## Ta$_{2}$Fe$_{3}$Ga (10$\bar{1}$0) in P6$_{3}$/mmc, no. 194
DFT-r2SCAN results
surface energy per unit area: 2.67 J m⁻²

## half-Heusler MgPtSb in F$\bar{4}$3m, no. 216, wavelength: 633, thickness: 10
PBEsol, from the optical spectrum results
plasma frequency ω$_{p}$ of the free electrons: 6.13 eV

## MgBeTe$_{2}$ in I$\bar{4}$2d, no. 122
DD-r2SCANH with spin-orbit coupling results
theoretical bandgap: 3.09 eV

## CuAu-ordered In$_{0.5}$Al$_{0.5}$As
DFT-r2SCAN results
calculated density: 4.75 g cm⁻³
decomposition energy (negative if stable): 14 meV atom⁻¹
cohesive energy per atom: 3.43 eV/atom

## MgBe2Se3 in Cmc21
a calculation of effective masses (r2SCAN on HSE06's structure, without spin-orbit coupling) results
vertical energy spacing from the valence band edge to the next band below: 0.02 eV

## sodium trititanate in P2$_{1}$/m, no. 11
r2SCANh results
volume per atom: 12.0 Å^3/atom
experimental value: volume = 12.16 Å³/atom (diffraction)

## tristrontium aluminate in I4/mmm, no. 139
DFT-HSE06 results
theoretical minimum direct band gap: 3.87 eV
theoretical E$_{gap}$ with SO coupling: 3.65 eV
experimental value: Sr3Al2O6 (Pa-3): band gap = 6.3 eV

## Er2NiSn6 in Cmmm, (041) surface, no spin
DFT-r2SCAN results
work function Φ: 4.01 eV

## Al$_{2}$GeTe in I$\bar{4}$2d, no. 122
the RPA on the rivals' mixture (on r2SCAN's orbitals) results
RPA energy relative to competing phases: -44 meV atom⁻¹

## CdAlSbTe in R3m, no. 160
r2SCAN+rVV10 results
calculated density: 5.09 g cm⁻³
decomposition energy (negative if stable): 15 meV atom⁻¹
cohesive energy per atom: 2.94 eV/atom

## Dy$_{2}$NiSi$_{2}$ in C2/m, no. 12
DFT-r2SCAN results
volume per atom: 18.7 Å^3/atom

## CuPtSbS$_{3}$ in P2$_{1}$2$_{1}$2$_{1}$, no. 19
r2SCAN+rVV10 results
compression modulus: 72 GPa